Calculated properties

crystal  symmetry  system  lab value  theory  remark  result
HfMgF6  P-31c, #163  -  -  r2SCAN meta-GGA  -  density 5.017 g/cm³; mean distance to the nearest neighbour 1.980 Å; lattice constant a 5.064 Å; lattice constant c 9.444 Å
Al2Hg2FeMn3  Fmmm, #69  cell parameters taken from Mn3FeZn2Al2  -  PBEsol+DMFT  -  largest lasting moment of a d shell in the paramagnet 2.565 μB; largest instantaneous moment of a d shell 2.945 μB
Hf3ScC2Se2  P3m1, #156  -  -  r2SCAN meta-GGA  -  theoretical band gap 0.00 eV
In3ZnCo4  P4/mmm, #123  -  -  AM05  -  volume 13.7 Å³/atom
Ni2ZrSb2  I4/mmm, #139  -  -  PET-OMat-S (machine-learned potential)  -  energy of formation -0.22 eV/atom
NiCu  Pmma, #51  -  -  TM  doubtful  mean Fermi velocity 2.156 10⁵ m/s
ReVSe3Te  Pm, #6  biaxial ε∥ = -3%, (001) plane  -  r2SCAN+D3(BJ)  -  lattice constant a 5.798 Å; lattice constant b 3.185 Å; lattice constant c 6.772 Å; density 7.989 g/cm³; mean distance to the nearest neighbour 2.497 Å; shortest distance from Se to its first shell of neighbours 2.423 Å
NaScS2  R-3m  +1.5% uniaxial strain along [11-20]  -  HSE06 hybrid DFT  -  theoretical band gap 2.68 eV
LiHTe  Pmc21, #26  +2.25% biaxial strain in (100), no Poisson relaxation  -  HSE06@PBE  -  theoretical band gap 2.83 eV
Se (selenium)  P21, #4  -  Se (amorphous): shear modulus = 3.7 GPa, Young's modulus = 9.86 GPa (ultrasonic sound velocity), Poisson's ratio = 0.331 (298 K)  PET-OMAD-S+D3(BJ) (machine-learned potential)  doubtful  shear modulus (Hill average) 22.83 GPa; Young's modulus (Hill average) 55.42 GPa; Poisson's ratio (Hill average) 0.214
AuLi2  I41/amd  -  -  DFT-LDA  doubtful: it includes the strain energy of another functional's geometry  energy relative to the Immm structure 37.12 meV/atom
Sn8Ge3C5  Pm, #6  -  -  DFT (PBEsol)  -  volume 18.5 Å³/atom
Mg5S3Se2  Cm, #8  -  -  rSCAN  doubtful: it includes the strain energy of another functional's geometry  energy of formation -1.58 eV/atom
Cs2SiF6 (cesium hexafluorosilicate)  Fm-3m, #225  -  refractive index = 1.39 (at 589.3 nm)  HSE06+BSE  -  binding energy of the lowest direct exciton 1.666 eV; refractive index at 589 nm with excitons 1.487
SnTi3  Cmcm, #63  at p = 4 GPa  -  DFT (PBEsol)  -  theoretical band gap 0.00 eV
C6H10Cl4N4Sn  P-1, #2  at p = 1 GPa  -  HSE06+D3  -  volume 12.9 Å³/atom
3R-MoS2  R3m  +4.5% shear strain between [1-100] and [0001]  MoS2 (P63/mmc): electron mass = 0.85 m_e (approximate, electron-doped surface layer, density of order 1e13 cm-2, ARPES)  v2-sregTM  doubtful  mean electron mass 0.65 m_e
SnVS2Se2  Pm, #6  biaxial ε∥ = +3%, (100) plane  -  rev-vdW-DF2  -  density of states within about 0.2 eV of the Fermi level 0.513 states/eV per atom; spin polarisation near the Fermi level 25.53 %; largest spin moment on one atom 0.684 μB; energy relative to the unstrained cell 13.35 meV/atom; mean in-plane stress, positive in tension 3.168 GPa
Cu2Fe  Fmmm, #69  biaxial ε∥ = +1.5%, (001) plane  -  GAM  not the ground state  net moment 0.00 μB/atom
Mg3S2Te  P-3m1  -1% uniaxial strain along [11-20]  -  HSE06 hybrid DFT  -  volume 20.1 Å³/atom
InCuIrTi  F-43m, #216  biaxial ε∥ = +1.6%, (111) plane  -  SCAN  -  density of states within about 0.2 eV of the Fermi level 0.789 states/eV per atom; mean Fermi velocity 3.132 10⁵ m/s
MnS2  R-3m  -  -  PBEsol+DMFT  -  largest lasting moment of a d shell in the paramagnet 3.149 μB; largest instantaneous moment of a d shell 3.384 μB
MgIr2Ga2  P4/mbm  -  -  DFT-LDA  -  energy of formation -0.46 eV/atom
PbAuLa  P63mc, #186  -  -  MACE-MPA-0 (machine-learned potential)  -  lowest optical phonon at the zone centre (negative if imaginary) 47.80 cm⁻¹